## CoCrS2Cl2, sheet
PBEsol+U results
calculated VBM–CBM gap: 0.00 eV

## LiBiO<sub>3</sub> (lithium bismuthate) (R-3, no. 148)
rSCAN results
electron effective mass: 0.38 m₀

## Ba3In2O6 (I4/mmm), -2.4% biaxial strain in the (100) plane
LDA results
electron effective mass: 0.31 m₀

## NbSiC2 (P3m1)
r2SCAN results
E<sub>form</sub>: -0.03 eV atom⁻¹

## TiNbSi2 (P4/mmm)
r2SCAN results
c<sub>13</sub>: 52.26 GPa
c<sub>33</sub>: 307.6 GPa
c<sub>44</sub>: 20.60 GPa
Poisson's ratio ν<sub>H</sub> in the Hill approximation: 0.346

## Nb<sub>5</sub>VN<sub>3</sub> (niobium vanadium nitride) (Cm, no. 8), -1.5% biaxial strain parallel to (001)
r2SCAN+rVV10 results
average DOS within approximately ±0.2 eV of the Fermi level: 0.408 states/eV per atom

## ordered Cd<sub>0.375</sub>Zn<sub>0.625</sub>S (P3m1, no. 156), +1% strain applied along the [1-100] axis
HSEsol results
calculated VBM–CBM gap: 2.19 eV

## MgZnS2 (P-4m2)
SevenNet-0 (machine-learned potential) results
atomic volume: 21.7 Å³/atom

## SnPb<sub>2</sub>Se<sub>2</sub>Te (I4mm, no. 107), -0.75% strain applied along the [100] axis
PET-MAD-S 1.6 (machine-learned potential) results
strain energy per atom: 0.210 meV/atom
longitudinal stress in uniaxial tension (+) or compression (−): -0.291 GPa

## GaS (gallium(II) sulfide) (P-6m2, no. 187)
revPBE+D3 results
E<sub>form</sub>: -0.80 eV atom⁻¹
lab value: GaS (P63/mmc): formation enthalpy = -209.3 kJ/mol (298 K)

## MgZnO2 (P3m1), +0.5% biaxial strain in the (0001) plane
PBEsol results
calculated smallest valence-to-conduction band gap at the same k-point: 1.793 eV
lab value: MgZnO2 (alloy, P63mc): band gap = 4.5 eV (film)

## anatase-type zirconia (I4<sub>1</sub>/amd, no. 141), -2.25% strain applied along the [001] axis
PBE results
average high-frequency dielectric constant: 4.428
direction-averaged n(0): 2.104
birefringence n<sub>∥</sub> − n<sub>⊥</sub> relative to the optic axis: -0.045
lab value: unstrained ZrO2 (phase not stated): electronic permittivity = 4.84, refractive index = 2.19, size of the birefringence = 0.07

## Hg2MnNiF10 (P21/c)
r2SCAN results
max. atomic spin moment m<sub>s</sub>: 2.880 Bohr magnetons

## Bi<sub>3</sub>SbTe<sub>6</sub>, 2D sheet, uniaxially strained by +1.2% along a shortest lattice vector
PBE results
unit-cell edge length a: 4.441 Å
cell parameter along the b axis: 7.592 Å
mean NN distance: 3.081 Å
separation of the outermost nuclei along the surface normal: 7.513 Å
min. Te–1NN distance: 2.971 Å
longest Te–X distance (X = first-shell neighbor): 3.301 Å

## Cu<sub>2</sub>NF (P-4m2, no. 115), at p = 5 GPa
LDA results
atomic volume: 10.7 Å³/atom

## Pb<sub>4</sub>Sn<sub>2</sub>Ta<sub>2</sub>O<sub>13</sub> (lead tin tantalum oxide) (Imm2, no. 44)
SevenNet-l3i5 (machine-learned potential) results
atomic volume: 14.8 Å³/atom

## SnP<sub>2</sub>S<sub>6</sub>, 2D sheet, both in-plane lattice constants changed by +4%
HSE06 results
ionization potential (IP): 7.26 eV

## ordered Sn<sub>0.25</sub>Si<sub>0.25</sub>Ge<sub>0.5</sub> (P3m1, no. 156)
rSCAN results
average DOS within approximately ±0.2 eV of the Fermi level: 0.050 states/eV per atom

## Ba-Al compound BaAl<sub>4</sub> (I4/mmm, no. 139), at p = 4 GPa
WC results
calculated VBM–CBM gap: 0.00 eV

## Al<sub>2</sub>In<sub>4</sub>P<sub>5</sub>Sb (Pm, no. 6)
PET-OMAD-S (machine-learned potential) results
frequency of the lowest Γ-point optical mode (negative values denote imaginary frequencies): 40.04 cm^-1

## Ru-Ni-Ga-Al compound RuNiGaAl (P4mm, no. 99), -2% biaxial strain parallel to (001)
r2SCAN results
calculated VBM–CBM gap: 0.00 eV

## Rb<sub>4</sub>PCl (P-6m2, no. 187)
PET-MAD-S 1.6 (machine-learned potential) results
remark: without LO-TO splitting
top zone-centre optical mode: 167 cm^-1

## CaZn2 (P6/mmm)
r2SCAN results
unit-cell edge length a: 4.436 Å
lattice parameter c: 3.794 Å
mass density: 4.387 g cm⁻³
mean NN distance: 2.770 Å
min. Zn–1NN distance: 2.561 Å
longest Zn–X distance (X = first-shell neighbor): 2.561 Å

## Ta<sub>2</sub>ZnSi (tantalum zinc silicide) (Pmmm, no. 47), same cell size and shape as Ta<sub>2</sub>ZnGe
PBE results
remark: doubtful
mean carrier speed at the Fermi energy: 5.335 10⁵ m/s

## Ni<sub>2</sub>AgGe (nickel silver germanide) (Fm-3m, no. 225), same cell size and shape as Ni<sub>2</sub>ZnGe
RPBE results
magnetization M: 0.00 Bohr magnetons per atom

## KCoInF6 (Imma)
PBE+U results
calculated E<sub>CBM</sub> − E<sub>VBM</sub> over the mesh k-points only (may exceed the true E<sub>g</sub>, taken as 0 if below 0.1 eV): 2.42 eV

## CoNiSi4 (I41/amd), -0.8% uniaxial strain along [110]
rSCAN results
calculated VBM–CBM gap: 0.00 eV

## Li2CoGeO4 (P2/m), +2% uniaxial strain along [010]
PBEsol results
near-E<sub>F</sub> spin polarization: -99.75 %
max. atomic spin moment m<sub>s</sub>: 2.479 Bohr magnetons
strain energy per atom: 2.977 meV/atom
longitudinal stress in uniaxial tension (+) or compression (−): 5.356 GPa

## AlBN<sub>2</sub> (Cm, no. 8), -1% biaxial strain parallel to (001)
r2SCAN+rVV10 results
electron effective mass: 0.77 m₀

## InGaAl4As6 (C222)
PBEsol results
hole effective mass (harmonic mean over directions): 0.180 m₀

## W-Nb compound W<sub>5</sub>Nb (Cmmm, no. 65)
rev-vdW-DF2 results
average DOS within approximately ±0.2 eV of the Fermi level: 0.418 states/eV per atom

## ScTaCl<sub>8</sub> (scandium tantalum chloride) (P2, no. 3), +1% biaxial strain parallel to (001)
HSE06 results
remark: doubtful: it includes the strain energy of another functional's geometry
strain energy per atom: -2.423 meV/atom